Calculated properties

When ordered ZrS1.25Se0.75 (space group Pm) is calculated with GFN1-xTB (tight binding) (remark: doubtful: it relaxed to a cell whose proportions differ from the given one's by over 8%), the CBM effective mass is 1.88 m_0.

Experimentally, CuAlTe2 (chalcopyrite, I-42d) has a density of 5.5 g/cm³. We ran rev-vdW-DF2 on CuAlTe2 (copper aluminium ditelluride) (space group Amm2) and found that its unit cell dimension a is 3.801 angstrom, its lattice constant b is 3.791 angstrom, its lattice constant c is 13.97 angstrom, its mass per unit volume is 5.705 g/cc and its mean NN distance is 2.711 angstrom.

When GeSi4C5 (space group I-4m2) (on the lattice of PbSi4C5) is calculated with GFN1-xTB (tight binding), the bulk modulus B is 147 GPa.

As measured, AgI (P63mc) has a highest zone-centre phonon of 112 cm⁻¹ (nanostructure, Raman scattering). We ran optB88-vdW on silver monoiodide-IV (remark: without LO-TO splitting) and found that its top zone-centre optical mode is 117 1/cm.

We ran PBE+D3(BJ) on NaLiHgTe2 (space group P-4m2) and found that its hole effective mass (harmonic mean over directions) is 0.197 m_0.

When FePd2PtNi4 (space group P4mm) is calculated with EAM (force field) (remark: without LO-TO splitting), the top zone-centre optical mode is 283 1/cm.

We ran rigid-ion Morse (force field) on Zr3GeO8 (space group Cmmm) (in the unit cell of Sn3GeO8) and found that its bulk modulus B is 347 GPa.

When ordered Al0.25In0.75P0.25As0.75 (space group Pm) (P = 4.5 GPa) is calculated with DFT-PBE, the volume is 25 Å^3/atom.

When Na5Sr2As3 (space group I4/mmm) is calculated with MACE-MPA-0 (machine-learned potential), the single-crystal elastic constant C44 is 15.57 GPa, the VRH Poisson's ratio is 0.266, the speed of sound (longitudinal, polycrystalline) is 3.845 km s⁻¹, the polycrystalline shear wave velocity is 2.172 km s⁻¹ and the Debye temperature from elastic constants is 236.7 K.

As measured, unstrained Cr2O3 (R-3c) has a band gap of 3.4 eV. When alpha-chromium sesquioxide (uniaxial strain ε = +2.25% along [11-20]) is calculated with hybrid DFT (HSE06), the computed bandgap energy is 4.5 eV.

We ran DFT (LDA) on PbSnBr4 (space group R-3m) and found that its volume is 32 Å^3/atom.

We ran DFT-PBEsol on ScYN2 (space group P4/mmm) and found that its volume is 13 Å^3/atom.

When ordered ZnS0.5Se0.5 (space group P3m1) (ordered P3m1 structure with 38% unlike-atom pairs) is calculated with PBE+D4 (remark: doubtful: it includes the strain energy of another functional's geometry), the ΔEf is -0.8 eV atom⁻¹.

When YGa2AlN4 (space group Pm) ((001) plane strained biaxially by -1.6%) is calculated with PET-OMat-S (machine-learned potential), the volume is 13 Å^3/atom.

When In3Ga5Sb8 (space group Pm) (-0.5% uniaxial strain along [001]) is calculated with DFT-PBE, the unit cell dimension a is 7.828 angstrom, the lattice constant b is 4.514 angstrom, the lattice constant c is 14.88 angstrom, the mass per unit volume is 5.348 g/cc, the mean NN distance is 2.720 angstrom and the minimum first-shell coordination distance d_min of Ga is 2.664 angstrom.

When a sheet of GaS is calculated with DFT-PBEsol, the lowest optical phonon frequency at Γ (imaginary shown as negative) is 67.45 1/cm.

When ScBN2 (space group P-6m2) is calculated with rVV10, the lowest optical phonon frequency at Γ (imaginary shown as negative) is -426.6 1/cm.

In the lab, ZnS (F-43m) shows a longitudinal speed of sound of 5.38 km/s (sphalerite, isotropic polycrystal average), a transverse speed of sound of 2.56 km/s (sphalerite) and a Debye temperature of 330 K (cubic). We ran PET-OMat-S (machine-learned potential) on zinc-blende ZnS (space group F-43m) and found that its speed of sound (longitudinal, polycrystalline) is 5.340 km s⁻¹, its polycrystalline shear wave velocity is 2.894 km s⁻¹ and its Debye temperature from elastic constants is 352.9 K.

We ran DFT (r2SCAN) on Ta2Nb2CN3 (space group I4/mmm) (P = 5 GPa) and found that its DOS near EF (about ±0.2 eV) is 0.441 states/eV per atom.

We ran DFT-PBE on a 2D sheet of TaS2 (tantalum disulphide) and found that its lowest optical phonon frequency at Γ (imaginary shown as negative) is 218.4 1/cm.

When PbSnSSe (space group Amm2) is calculated with DFT (LDA), the hole effective mass (harmonic mean over directions) is 0.130 m_0.

When AuInSe2 (space group P3m1) is calculated with revPBE (remark: doubtful: it includes the strain energy of another functional's geometry), the ΔEf is -0.3 eV atom⁻¹.

We ran DFT-PBE on a sheet of PbZnTe2 (remark: doubtful) and found that its ionisation energy is 5.5 eV.

When HfO2 (monoclinic, P21/c) is measured, the smallest direct gap is 5.61 eV (powder, 300 K, diffuse reflectance). We ran WC on rutile HfO2 (space group P42/mnm) and found that its computed smallest valence-to-conduction band gap at the same k-point is 3.938 eV.